First-principles data

We ran r2SCAN meta-GGA on GaSb [Cmcm, #63] (2 GPa) and found that its V/N is 23 Å^3/atom.

We ran MACE-MPA-0 (machine-learned potential) on Sr2TiTaO6 [P4/mmm, #123] (uniaxial strain ε = -3% along [100]) and found that its V/N is 13 Å^3/atom.

We ran MACE-MPA-0 (machine-learned potential) on BiIn3O6 [R3, #146] and found that its V/N is 14 Å^3/atom.

Measurements on PtGe (Pnma) find a volume of 16.14 Å³/atom (diffraction). When PtGe [P63/mmc] is calculated with r2SCAN meta-GGA, the V/N is 17 Å^3/atom.

When SbF3 (Ama2) is measured, the volume is 16.76 Å³/atom (diffraction). We ran PET-MAD-S 1.6 (machine-learned potential) on SbF3 [Pm-3m] and found that its V/N is 21 Å^3/atom.

When PdNi3 [Fm-3m, #225] (3 GPa) is calculated with GGA-PBE, the V/N is 12 Å^3/atom.

As measured, unstrained MoP (P-6m2) has a volume of 14.35 Å³/atom (diffraction). When MoP [P-6m2] (+2.4% biaxial strain in the (0001) plane) is calculated with GGA-PBE, the V/N is 15 Å^3/atom.

When SnGe9 [Imm2, #44] (uniaxial strain ε = +0.8% along [001]) is calculated with GGA-PBEsol, the V/N is 24 Å^3/atom.

When HfTi3N4 [R-3m, #166] (uniaxial strain ε = +1% along [0001]) is calculated with GFN1-xTB (tight binding), the V/N is 9 Å^3/atom.

We ran GGA-PBEsol on BiTlTe2 [I4/mcm, #140] and found that its V/N is 33 Å^3/atom.

In experiments on unstrained Gd2O3 (Ia-3), the volume is 15.80 Å³/atom (293 K, diffraction). We ran rigid-ion Morse (force field) on monoclinic Gd2O3 (-3.6% biaxial strain parallel to (001)) and found that its V/N is 14 Å^3/atom.

When LiPdCd2 [Fm-3m] (at 5 GPa) is calculated with rev-vdW-DF2, the V/N is 16 Å^3/atom.

When HfTaN2 [P4/mmm, #123] is calculated with r2SCAN meta-GGA, the V/N is 11 Å^3/atom.

We ran GGA-PBEsol on GaAl6Sb7 [I-4m2, #119] and found that its V/N is 29 Å^3/atom.

We ran DFT-LDA on CuAsBr2I2 [P2/m, #10] (1.5 GPa) and found that its V/N is 25 Å^3/atom.

We ran DFT-LDA on RuPtNi2Ge4 [Pm, #6] and found that its V/N is 14 Å^3/atom.

We ran GGA-PBEsol on AuMnSi [F-43m, #216] and found that its V/N is 17 Å^3/atom.

When InWO3 [Pm-3m, #221] is calculated with PET-OMat-S (machine-learned potential), the V/N is 13 Å^3/atom.

Measurements on LiCl (Fm-3m) find a volume of 17.00 Å³/atom (diffraction). We ran WC on LiCl [P63/mmc, #194] and found that its V/N is 17 Å^3/atom.

When Ba2ZrTiO6 [P4/mmm] (-1% biaxial strain in the (001) plane) is calculated with SevenNet-0 (machine-learned potential), the V/N is 14 Å^3/atom.

We ran GFN1-xTB (tight binding) on Mo2SSe3 [Pmn21] (-0.8% biaxial strain in the (001) plane) (remark: doubtful: it relaxed to a cell whose proportions differ from the given one's by over 8%) and found that its V/N is 19 Å^3/atom.

When In3GaSe4 [I-42m, #121] is calculated with r2SCAN meta-GGA, the V/N is 27 Å^3/atom.

We ran GGA-PBE on CdZn5Se6 [P3m1, #156] and found that its V/N is 25 Å^3/atom.

We ran GGA-PBEsol on GeSi3O8 [P3] and found that its V/N is 16 Å^3/atom.

When Sn3Ge4Si5 [P3m1, #156] is calculated with PET-OMAD-S (machine-learned potential), the V/N is 24 Å^3/atom.

We ran SevenNet-l3i5+D3(BJ) (machine-learned potential) on Zn3In2Te6 [P3m1, #156] and found that its V/N is 31 Å^3/atom.

We ran PET-OMAD-S+D3(BJ) (machine-learned potential) on Y3InS3Se3 [R3m, #160] and found that its V/N is 24 Å^3/atom.

We ran revPBE on CdMgAuSn [F-43m, #216] and found that its V/N is 23 Å^3/atom.

We ran GGA-PBE on Mn6InSb [P-6m2, #187] (ferromagnetic) and found that its V/N is 14 Å^3/atom.

We ran GGA-PBE on CoAg [Pmmn, #59] and found that its V/N is 15 Å^3/atom.

When Cu2ZnSnS4 (I-4) is measured, the volume is 20.02 Å³/atom (293 K, diffraction). We ran PBE+D3 on stannite-type Cu2ZnSnS4 and found that its V/N is 20 Å^3/atom.

When TiNb2TaC4 [P2/m] (-1.2% biaxial strain in the (100) plane) is calculated with PET-OMat-S (machine-learned potential), the V/N is 11 Å^3/atom.